Simulation summary

Crystal; Space group; System; observed; Method; Computed VBM–CBM gap [eV]
cubic AuAgZr6; Pm-3; -; -; hybrid DFT (HSE06); 0.00
tetragonal Mo3Ti5; P4/mmm; uniaxial [001] strain of -2.25%; unstrained Ti0.625Mo0.375 (alloy, bcc, Im-3m): band gap 0 eV (a metal, no gap); hybrid DFT (HSE06); 0.00
monoclinic WMnMg2O6; P21/c; -; -; DFT (r2SCAN); 0.38
trigonal In2CN2O2; P-3m1; -; -; DFT (PBEsol); 2.00
bcc Ag; -; under 2 GPa; Ag (phase not stated) at ambient pressure: band gap 0 eV (a metal, no gap); hybrid DFT (HSE06); 0.00
C3H12GaN; R3m; at 6 GPa; -; HSE06+D3; 6.60
monoclinic AgScBaSe3; P21/m; -; -; SCAN0; 2.40
monoclinic Ni5Au; C2/m; under 16 GPa; -; DFT (r2SCAN); 0.00
tetragonal SrO3; P-421m; -; -; B1WC; 4.30
hexagonal Ga2NiHf6; P-62m; -; -; rSCAN; 0.00
tetragonal ScGdSi; I4/mmm; biaxial ε∥ = +1.5%, (001) plane; -; DFT (PBEsol); 0.00
tetragonal Ti2CdSrN4; P4mm; -; -; HSE12s; 1.38
tetragonal FeAs; I41md; -; FeAs (Pnma): band gap 0 eV (metallic, no gap); N12-SX; 0.00
rhombohedral GaCrCo2O6; R3; biaxial ε∥ = +0.8%, (0001) plane; -; hybrid DFT (HSE06); 2.83
rhombohedral WNb2TaC4; R3m; -; -; hybrid DFT (HSE06); 0.00
monoclinic Li3POSe3; Cm; -; -; r2SCANh; 3.19